First-principles data

orthorhombic Al$_{2}$Zn$_{3}$Ge$_{3}$N$_{8}$ in #35, +2.25% biaxial strain in the (001) plane | DFT (PBEsol) | lattice constant a 6.510 Å | lattice constant b 6.514 Å | lattice constant c 8.634 Å | density 5.261 g/cm³ | mean distance to the nearest neighbour 1.870 Å | shortest distance from Al to its first shell of neighbours 1.805 Å
CoAl2O4 in Fd-3m, -1.2% uniaxial strain along [110] | PET-OMat-S (machine-learned potential) | energy relative to the unstrained cell 1.014 meV/atom | uniaxial stress, positive in tension -2.790 GPa
D019 SnV$_{3}$ in #194, at 4 GPa | r2SCAN meta-GGA | lattice constant a 5.569 Å | lattice constant c 4.474 Å | density 7.505 g/cm³ | mean distance to the nearest neighbour 2.589 Å | shortest distance from Sn to its first shell of neighbours 2.789 Å | longest distance from Sn to its first shell of neighbours 2.846 Å; vs experiment: SnV3 (P63/mmc) at ambient pressure: a = 5.694, c = 4.555 Å (diffraction)
orthorhombic V$_{2}$Ti$_{2}$Si$_{3}$Ge in #25, -3% uniaxial strain along [001] | DFT (PBEsol) | density of states within about 0.2 eV of the Fermi level 0.640 states/eV per atom | energy relative to the unstrained cell 6.720 meV/atom | uniaxial stress, positive in tension -5.306 GPa